{"formula": "niobium tetratelluride", "sg": "P4/mcc", "xc": "N12", "volume per atom [A^3/atom]": 28.3, "expt.": "volume 27.67 Å³/atom (diffraction)"}
{"formula": "LaCoGaSi", "sg": "Cmcm", "xc": "DFT (PBEsol)", "volume per atom [A^3/atom]": 18.2}
{"formula": "PtSn4", "sg": "Ccce", "xc": "DFT (r2SCAN)", "calculated density [g/cm^3]": 9.305, "mean nearest-neighbor separation [Å]": 2.801, "minimum first-shell distance around Pt [Å]": 2.801, "longest Pt–neighbour distance in the first coordination sphere [Å]": 2.814}
{"formula": "HfSnS3Se", "sg": "Cm", "case": "-1.6% uniaxial strain along [010]", "xc": "rev-vdW-DF2", "density of states N(E) averaged over approximately EF ± 0.2 eV [states/eV per atom]": 0.159, "strain energy [meV/atom]": 1.663, "uniaxial stress (+ tensile, − compressive) [GPa]": -1.556}
{"formula": "ordered PbZr0.5Ti0.5O3", "sg": "P4/mmm", "xc": "DD-r2SCANH", "calculated electronic band gap [eV]": 2.98}
{"formula": "CdH2F4", "sg": "Fddd", "xc": "PET-MAD-S 1.6 (machine-learned potential)", "remark": "without LO-TO splitting", "highest optical phonon frequency at Γ [cm^-1]": 1549}
{"formula": "Sc2NiAlO6", "sg": "R3", "xc": "r2SCAN+rVV10", "remark": "doubtful: it includes the strain energy of another functional's geometry", "formation energy per atom [eV/atom]": -3.02}
{"formula": "NbSnPtS6", "sg": "P3m1", "case": "at 1 GPa", "xc": "hybrid DFT (HSE06)", "calculated electronic band gap [eV]": 0.00}